Crystal; Space group; Case; Method; Remark; Result; experiment
orthorhombic YGa intermetallic; No. 63; -; PBEsol; -; "lattice constant a 4.279 Å; lattice constant b 10.79 Å; lattice constant c 4.013 Å; density 5.689 g/cm³; mean distance to the nearest neighbour 2.800 Å"; a = 4.302, b = 10.86, c = 4.073 Å (on the paper's own axes)
monoclinic cesium rubidium copper phosphide (Cs₃RbCu₂P₂); No. 6; -2.4% (100) biaxial strain; mBEEF; -; computed band gap 1.24 eV; -
MoIr2Ga; P4/mmm; -; PET-OMat-S (machine-learned potential); -; bulk modulus 252 GPa; -
GeSi2; I-4m2; -2.4% uniaxial strain along [001]; GFN1-xTB (tight binding); -; volume 22.6 Å³ per atom; -
trigonal rubidium silver rhodium hydride (Rb₂AgRhH₆); No. 164; -3% (0001) biaxial strain; mBEEF; -; computed band gap 2.97 eV; -
HfO2; P42/nmc; +5.4% shear strain between [001] and [110]; TPSS; -; "energy relative to the unstrained cell 3.496 meV/atom; shear stress 1.858 GPa"; -
monoclinic Cu₃Au₂Sn intermetallic; No. 12; -; r2SCAN; -; "lattice constant a 8.910 Å; lattice constant c 6.420 Å; density 12.50 g/cm³; mean distance to the nearest neighbour 2.626 Å; β of the conventional cell 109.7 °; shortest distance from Au to its first shell of neighbours 2.618 Å"; -
orthorhombic TaNb₂AsSb₂; No. 44; -; PBEsol; -; volume 19.6 Å³ per atom; -
CsSnH; Ama2; +0.75% shear strain between [010] and [100]; HSE06; -; computed band gap 1.08 eV; -
tetragonal NaBaAgHfSe₄; No. 82; -; HSE06; -; energy of formation -1.37 eV per atom; -
Mg5S4Te; I-4m2; +2.25% biaxial strain in the (001) plane, other dimensions held; r2SCAN; without LO-TO splitting; top optical phonon 369 cm⁻¹; -
B4P3Sb; Amm2; -; r2SCAN; -; "density 4.061 g/cm³; mean distance to the nearest neighbour 1.993 Å; lattice constant a 3.332 Å; lattice constant b 6.684 Å; lattice constant c 9.471 Å; mean distance from the B site to its 4 nearest neighbours 2.048 Å"; -
monoclinic scandium yttrium tantalum oxide (ScYTa₂O₈); No. 3; -; r2SCAN+rVV10; -; hole mass (harmonic mean over directions) 2.260 m_e; -
Cd3Mg4S6Se; R3m; -; LDA; -; hole mass (harmonic mean over directions) 0.420 m_e; -
tetragonal Mg₂La₃Ag intermetallic; No. 123; -; r2SCAN; -; energy of formation -0.17 eV per atom; -
tetragonal hafnium gallium antimonide (HfGaSb); No. 129; -; PBEsol; -; "density of states within about 0.4 eV of the Fermi level 0.692 states/eV per atom; highest zone-centre vibration of the computed cell 185.6 cm⁻¹"; -
trigonal cesium silver hafnium fluoride (CsAgHfF₆); No. 149; -; HSE12; without LO-TO splitting; top optical phonon 582 cm⁻¹; -
tetragonal Rb₂Li₂OBr₂; No. 139; -; HSE06; -; computed band gap 3.32 eV; -
tetragonal SrMgSn₃ intermetallic; No. 119; -; SevenNet-0 (machine-learned potential); -; energy of formation -0.37 eV per atom; -
CuAg3Si2Se6; P1; -; PBEsol; -; energy of formation -0.23 eV per atom; -
In6GaP3As4; R3m; -; HSE06; -; energy of formation -0.35 eV per atom; -
tetragonal Mg₂TaCu intermetallic; No. 139; -; PBEsol; -; volume 16.9 Å³ per atom; -
Fr2Cs3RbH6; Cm; -; PBEsol; -; computed smallest direct gap 1.936 eV; -
monoclinic CaSnP₂O₈; No. 12; -; r2SCAN; without LO-TO splitting; top optical phonon 1219 cm⁻¹; -
rhombohedral NbW₆ intermetallic; No. 166; -; MACE-MPA-0 (machine-learned potential); without LO-TO splitting; top optical phonon 241 cm⁻¹; -
tetragonal ScTiRh intermetallic; No. 129; -; r2SCAN+SOC; -; energy of formation -0.65 eV per atom; -
AlB2-type ScB₂; No. 191; -; PBEsol; -; volume 9.8 Å³ per atom; volume 10.08 Å³/atom (diffraction)
CuAl2-type Ta₂Ni; -; -; r2SCAN; -; "density of states within about 0.4 eV of the Fermi level 0.839 states/eV per atom; highest zone-centre vibration of the computed cell 345.9 cm⁻¹"; -
tetragonal Fe₃Ga₂Al intermetallic; No. 123; -; PBEsol+SOC; -; computed band gap 0.00 eV; -
monoclinic InGa₃P₂Bi₂; No. 6; -; HSE03; -; computed band gap 0.00 eV; -
tetragonal HfZr₂Cu intermetallic; No. 123; -0.8% (001) biaxial strain; sX-LDA; -; "density of states within about 0.2 eV of the Fermi level 0.687 states/eV per atom; mean Fermi velocity 3.172 10⁵ m/s"; -
BaCaPH; P63mc; -; rev-vdW-DF2; -; lowest optical phonon at the zone centre (negative if imaginary) 60.90 cm⁻¹; -